First-principles data

formula	symmetry	case	method	remark	result	experimental value
In2Ga4As3Sb3	P3m1	-	PET-OMat-S+D3(BJ) (machine-learned potential)	-	lowest optical phonon at the zone centre (negative if imaginary) 25.92 cm⁻¹; mean lattice thermal conductivity at 300 K 11.43 W/(m K); lattice thermal conductivity across the c axis at 300 K 12.63 W/(m K); lattice thermal conductivity along the c axis at 300 K 9.023 W/(m K); mean lattice thermal conductivity at 300 K with a single isotope of each element 11.53 W/(m K)	-
Mg3Te2Se	Immm	-	DFT (r2SCAN)	doubtful	electron effective mass 0.25 m_e	-
SrBePH	P3m1	-	HSE06+BSE	-	refractive index at 589 nm with excitons 3.181	-
Bi2O2ClI	P4mm	-	DFT-PBEsol	-	electron effective mass 0.36 m_e	-
Pd2PtSn	P4/mmm	-1.5% (001) biaxial strain	MACE-MPA-0 (machine-learned potential)	-	volume 16.5 Å³/atom	-
PNO2H6	C2/m	-	DFT (LDA)	-	volume 7.6 Å³/atom	PNO2H6 (Cmme): volume 8.51 Å³/atom (diffraction)
Pb3Hf2SnO9	P3m1	-	DFT-PBEsol	-	bulk modulus 139 GPa	-
Al8NP7	P-4m2	at 1.5 GPa	TPSSh	-	theoretical smallest direct gap 1.568 eV	-
MgB	R-3m	-	DFT (LDA)	-	volume 12.2 Å³/atom	-
RbPN2	Fd-3m	-	MACE-MPA-0 (machine-learned potential)	without LO-TO splitting	highest zone-center phonon 1152 cm-1	-
InGeTe2	R-3m	ε_[1-100] = -1%, uniaxial	r²SCAN+SOC	-	volume 28.3 Å³/atom	-
HfTi2IrAu2Al3	Amm2	-	DFT-PBEsol	-	formation energy -0.66 eV/atom	-
CdIn2SiO6	R3	-	DFT-PBEsol	-	formation energy -1.81 eV/atom	-
Cu2GeTe3	Imm2	under uniaxial strain of -2.25% in the [001] direction, other dimensions fixed	r²SCAN+SOC	-	density of states within about 0.2 eV of the Fermi level 0.141 states/eV per atom; energy relative to the unstrained cell 3.199 meV/atom; uniaxial stress, positive in tension -1.714 GPa	-
Al8Si	I4/mmm	-	PET-MAD-S 1.6 (machine-learned potential)	-	formation energy 0.07 eV/atom	-
Pd7Ir	Fm-3m	-	DFT-PBEsol	-	Poisson's ratio (Hill average) 0.359; longitudinal speed of sound in a polycrystal 4.881 km/s; transverse speed of sound in a polycrystal 2.289 km/s; elastic Debye temperature 315.1 K	-